PBEsol run on B2 AlRu [Pm-3m], on the lattice of TiRu (remark: without LO-TO splitting) finished: highest optical phonon frequency at Γ = 281 cm^-1
PET-OMat-S (machine-learned potential) run on titanium molybdenum aluminum carbide (TiMoAlC) [P-3m1, trigonal], +3% (0001) biaxial strain (remark: without LO-TO splitting) finished: highest optical phonon frequency at Γ = 608 cm^-1
r²SCAN+rVV10 run on rock-salt NaBr [Fm-3m], +3% uniaxial strain along [001] (remark: doubtful; without LO-TO splitting) finished: highest optical phonon frequency at Γ = 141 cm^-1; vs experiment: NaBr (Fm-3m): highest zone-centre phonon 135 cm⁻¹ (film, far-infrared transmission)
MACE-MPA-0 (machine-learned potential) run on 2H delafossite CuInO2, -1.2% (0001) biaxial strain (remark: without LO-TO splitting) finished: highest optical phonon frequency at Γ = 641 cm^-1; vs experiment: unstrained CuInO2 (3-layer polytype, R-3m): highest zone-centre phonon 678 cm⁻¹ (powder, Raman)
MACE-MPA-0 (machine-learned potential) run on Al3NPAs [P3m1, trigonal], +2% (0001) biaxial strain (remark: without LO-TO splitting) finished: highest optical phonon frequency at Γ = 659 cm^-1
r²SCAN run on CuPt-ordered GaAlAs2 [R3m, rhombohedral], +1.5% strain along [0001], no Poisson relaxation (remark: without LO-TO splitting) finished: highest optical phonon frequency at Γ = 356 cm^-1
PBE run on LiNiGa2 intermetallic [Fm-3m, cubic], constrained to the LiPtGa2 lattice (remark: without LO-TO splitting) finished: highest optical phonon frequency at Γ = 338 cm^-1
GFN1-xTB (tight binding) run on Cu4ICl3 [P-43m], -3% biaxial strain in the (111) plane, other dimensions held (remark: without LO-TO splitting) finished: highest optical phonon frequency at Γ = 268 cm^-1
PBE run on MgO [Fm-3m] (remark: without LO-TO splitting) finished: highest optical phonon frequency at Γ = 373 cm^-1; vs experiment: highest zone-centre phonon 396 cm⁻¹ (rocksalt, single crystal, 300 K, infrared spectroscopic ellipsometry)
PBEsol run on InGa3Al2P6 [P-4m2], -3% biaxial strain in the (110) plane, other dimensions held (remark: without LO-TO splitting) finished: highest optical phonon frequency at Γ = 482 cm^-1
PET-OMAD-S (machine-learned potential) run on B2 CsBr (remark: without LO-TO splitting) finished: highest optical phonon frequency at Γ = 67 cm^-1; vs experiment: highest zone-centre phonon 76.39 cm⁻¹ (measured phonon dispersion)
PBEsol run on θ-TaN [P-6m2], -3% biaxial strain in the (0001) plane, other dimensions held (remark: without LO-TO splitting) finished: highest optical phonon frequency at Γ = 616 cm^-1
r²SCAN run on MgH2 [Pa-3] (remark: without LO-TO splitting) finished: highest optical phonon frequency at Γ = 1334 cm^-1
GFN1-xTB (tight binding) run on tin silicide (SnSi5) [P3m1, trigonal], -0.5% (0001) biaxial strain (remark: without LO-TO splitting) finished: highest optical phonon frequency at Γ = 469 cm^-1
MACE-MPA-0 (machine-learned potential) run on barium zirconium ruthenium oxide (Ba3ZrRu2O9) [P4/mmm, tetragonal] (remark: without LO-TO splitting) finished: highest optical phonon frequency at Γ = 656 cm^-1
PBEsol run on Co2GaAl intermetallic [P4/mmm, tetragonal], +1% [110] uniaxial strain (remark: without LO-TO splitting) finished: highest optical phonon frequency at Γ = 366 cm^-1
MACE-MPA-0 (machine-learned potential) run on PdGeAs [F-43m, cubic], constrained to the NiGeAs lattice (remark: without LO-TO splitting) finished: highest optical phonon frequency at Γ = 199 cm^-1
PBE run on ZnTe [F-43m] (remark: without LO-TO splitting) finished: highest optical phonon frequency at Γ = 168 cm^-1; vs experiment: highest zone-centre phonon 177 cm⁻¹ (zinc blende, single crystal, 300 K, off-resonance Raman)
PBE run on MgSiO3 [R3c], -1.5% uniaxial strain along [0001] (remark: without LO-TO splitting) finished: highest optical phonon frequency at Γ = 821 cm^-1; vs experiment: unstrained MgSiO3 (R-3): highest zone-centre phonon 802 cm⁻¹ (powder, 293 K, Raman spectroscopy)
r²SCAN run on potassium lutetium sulfide (KLuS2) [R-3m, rhombohedral], -3% (10-10) biaxial strain (remark: without LO-TO splitting) finished: highest optical phonon frequency at Γ = 297 cm^-1; vs experiment: unstrained KLuS2 (R-3m): highest zone-centre phonon 287 cm⁻¹ (single crystal, 300 K, Raman)
MACE-MPA-0 (machine-learned potential) run on iridium nickel silicide (IrNiSi4) [P4/mmm, tetragonal] (remark: without LO-TO splitting) finished: highest optical phonon frequency at Γ = 362 cm^-1
AM05 run on CsCl-type CuPd, -1% (001) biaxial strain (remark: without LO-TO splitting) finished: highest optical phonon frequency at Γ = 236 cm^-1
rev-vdW-DF2 run on palladium chloride (PdCl2) [C2/m, monoclinic] (remark: without LO-TO splitting) finished: highest optical phonon frequency at Γ = 319 cm^-1
MACE-MPA-0 (machine-learned potential) run on cadmium zinc chloride (CdZnCl4), 2D sheet, in-plane strain: +3.6%, biaxial (remark: without LO-TO splitting) finished: highest optical phonon frequency at Γ = 217 cm^-1
LDA run on lead cadmium bromide (Pb2CdBr6) [P3m1, trigonal] (remark: without LO-TO splitting) finished: highest optical phonon frequency at Γ = 166 cm^-1
PET-OMAD-S+D3(BJ) (machine-learned potential) run on tantalum vanadium oxide (TaVO5) [Pmn21, orthorhombic], -0.8% (010) biaxial strain (remark: without LO-TO splitting) finished: highest optical phonon frequency at Γ = 1026 cm^-1
PET-MAD-S 1.6 (machine-learned potential) run on iridium gallium silicide (Ir4Ga3Si) [Im-3m, cubic] (remark: without LO-TO splitting) finished: highest optical phonon frequency at Γ = 227 cm^-1
PBE+D3(BJ) run on CdI2-type SnSe2, under 6 GPa (remark: without LO-TO splitting) finished: highest optical phonon frequency at Γ = 244 cm^-1
PBEsol run on CdZnSSe [P3m1] (remark: without LO-TO splitting) finished: highest optical phonon frequency at Γ = 298 cm^-1
MACE-MPA-0 (machine-learned potential) run on HfGeSi2O8 [I-4m2, tetragonal] (remark: without LO-TO splitting) finished: highest optical phonon frequency at Γ = 1053 cm^-1
PBEsol run on Ir2P [Fm-3m] (remark: without LO-TO splitting) finished: highest optical phonon frequency at Γ = 345 cm^-1
MACE-MPA-0 (machine-learned potential) run on zincblende GaN (remark: without LO-TO splitting) finished: highest optical phonon frequency at Γ = 498 cm^-1; vs experiment: highest zone-centre phonon 552 cm⁻¹